DFT results

GeS2 [P4_2/nmc]
functional: r2SCAN+D3(BJ)
formation energy: -0.44 eV/atom
measured: GeS2 (phase not stated): formation enthalpy = -125.4 kJ/mol, or -0.4332 eV/atom (298 K)

trigonal LiNbO3
functional: DFT-r2SCAN
formation energy: -2.86 eV/atom
measured: formation enthalpy = -1365.2 kJ/mol, or -2.8299 eV/atom (hexagonal, 298 K)

Mg2TiO4 [Imma]
functional: r2SCAN+D3(BJ)
formation energy: -3.18 eV/atom
measured: Mg2TiO4 (Fd-3m): formation enthalpy = -2163.3 kJ/mol, or -3.203 eV/atom (298 K)

Ga5NP4 [I-4]
functional: DFT-r2SCAN
formation energy: -0.47 eV/atom

ordered Na0.5Li0.5HgI3 [Cm]
functional: DFT-r2SCAN
formation energy: -0.91 eV/atom

CaMg7 [P-6m2]
functional: PET-OMAD-S (machine-learned potential)
formation energy: 0.00 eV/atom

AlZr3Ti2 [P4/mmm]
functional: r2SCAN+SOC
formation energy: -0.10 eV/atom

Cr3MnIn2 [P4mm]
functional: MACE-MPA-0 (machine-learned potential)
formation energy: 0.19 eV/atom

ordered RhAsSe0.75S0.25 [Cm]
functional: MACE-MPA-0 (machine-learned potential)
formation energy: -0.57 eV/atom

Ta3Pd [Pm-3n]
functional: RPA@r2SCAN
formation energy: -0.16 eV/atom

PdPtZnZr [Imm2]
functional: MS-B86bl
formation energy: -0.80 eV/atom

ordered AuIn0.5Ga0.5Te2 [I-42m]
functional: MACE-MPA-0 (machine-learned potential)
formation energy: -0.26 eV/atom

CoLi7 [I4/mmm]
functional: optB86b-vdW
remark: doubtful: it includes the strain energy of another functional's geometry
formation energy: 0.18 eV/atom

AuRhSe2 [R-3m]
functional: PET-OMat-S (machine-learned potential)
formation energy: -0.30 eV/atom

CsMgN3O6 [R3]
functional: DFT (LDA)
remark: doubtful: it includes the strain energy of another functional's geometry
formation energy: -1.24 eV/atom

Y2WN4 [Fddd]
functional: r2SCAN+D3(BJ)
formation energy: -1.49 eV/atom

InLiSSe [I2_12_12_1]
functional: DFT-PBEsol
formation energy: -0.90 eV/atom

Mg5O6Zn [P-4m2]
functional: DFT-r2SCAN
formation energy: -2.57 eV/atom

Cu3In3S5Se [P31m]
functional: optB88-vdW
remark: doubtful: it includes the strain energy of another functional's geometry
formation energy: -0.53 eV/atom

HfNCl [R-3m]
functional: optB88-vdW
remark: doubtful: it relaxed to a cell whose proportions differ from the given one's by over 8%
formation energy: -2.25 eV/atom

BaBrTe [Immm]
functional: WC
remark: doubtful: it includes the strain energy of another functional's geometry
formation energy: -1.75 eV/atom

NOP [P3_2]
functional: SevenNet-l3i5 (machine-learned potential)
formation energy: -1.13 eV/atom
measured: NOP (alloy, I-42d): formation enthalpy = -371.7 kJ/mol (298 K, high-temperature solution calorimetry in sodium molybdate melt)

Cd2Mg2SSe5Zn2 [C2]
functional: SevenNet-0 (machine-learned potential)
formation energy: -0.87 eV/atom

F6FeW [Fm-3m]
functional: DFT-PBEsol
formation energy: -2.16 eV/atom